orthorhombic V4W4Sn intermetallic [Imm2], at 8 GPa | DFT (r2SCAN) | volume 15 Å³ per atom
tetragonal barium hafnium tantalum oxide Ba2HfTaO6 [P4/mmm] | MACE-MPA-0 (machine-learned potential) | volume 15 Å³ per atom
trigonal iron aluminum silicide Fe3Al2Si [P-3m1] | DFT-PBEsol | volume 11 Å³ per atom
orthorhombic MnAl6 | hybrid DFT (HSE06) | volume 15 Å³ per atom
tetragonal Sr2Rh4NiBi3 intermetallic [P-4m2] | DFT-PBEsol | volume 22 Å³ per atom
Cu4AgSn [C2] | HSE12s | volume 15 Å³ per atom
tetragonal zirconium silicon sulfide [P4/nmm], -3% biaxial strain in the (110) plane | vdW-DF | volume 17 Å³ per atom [measured: unstrained ZrSiS (P4/nmm): volume = 16.95 Å³/atom (diffraction)]
triclinic C6H7FO3 [P1], at 1 GPa | PET-OMat-S+D3(BJ) (machine-learned potential) | volume 8 Å³ per atom [measured: C6H7FO3 (P1) at ambient pressure: volume = 8.39 Å³/atom (150 K, diffraction)]
orthorhombic cesium thallium silver bromide CsTlAg2Br4 [I222] | SOGGA | volume 33 Å³ per atom
tetragonal copper gold aluminum selenide CuAuAl2Se4 [I-4], at 1 GPa | DFT (r2SCAN) | volume 23 Å³ per atom
YLuCu2Si2 [P-6m2] | PET-OMat-S (machine-learned potential) | volume 18 Å³ per atom
triclinic C8H12Cl4N4O2V2 [P-1], at 1 GPa | r2SCAN+D3(BJ) | volume 12 Å³ per atom [measured: C8H12Cl4N4O2V2 (P-1) at ambient pressure: volume = 13.76 Å³/atom (120 K, diffraction)]
NaCl-type erbium phosphide, +2.4% biaxial strain in the (110) plane | PET-OMat-S (machine-learned potential) (remark: not the ground state) | volume 23 Å³ per atom
orthorhombic MgTi3Ir2NiIn2 [Amm2] | SevenNet-0 (machine-learned potential) | volume 17 Å³ per atom
AlB4NP4 [R3m], at 10 GPa | DFT (LDA) | volume 11 Å³ per atom
monoclinic rhodium rhenium arsenide Rh3ReAs4 [Pm] | DFT (r2SCAN) | volume 16 Å³ per atom
monoclinic W2Co2NiRh intermetallic [C2] | hybrid DFT (HSE06) | volume 13 Å³ per atom
fcc titanium | rev-vdW-DF2 | volume 17 Å³ per atom [measured: Ti (P63/mmc): volume = 17.66 Å³/atom (diffraction)]
tetragonal Ni3Pt4Cu intermetallic [P4/mmm], +3% uniaxial strain along [001] | GAM | volume 14 Å³ per atom
C4F6 [R-3m], at 1.5 GPa | rVV10 | volume 12 Å³ per atom
tetragonal lanthanum titanium boride LaTi2B2 [I4/mmm] | DFT-PBEsol | volume 16 Å³ per atom
tetragonal RuAl2 intermetallic [I4/mmm], +1% uniaxial strain along [001] | MACE-MPA-0 (machine-learned potential) | volume 14 Å³ per atom
orthorhombic dimanganese nitride [Pnnm] | DFT-PBEsol | volume 9 Å³ per atom
tetragonal ZrNbSi2Bi2 [P4mm] | MS-PBEl | volume 20 Å³ per atom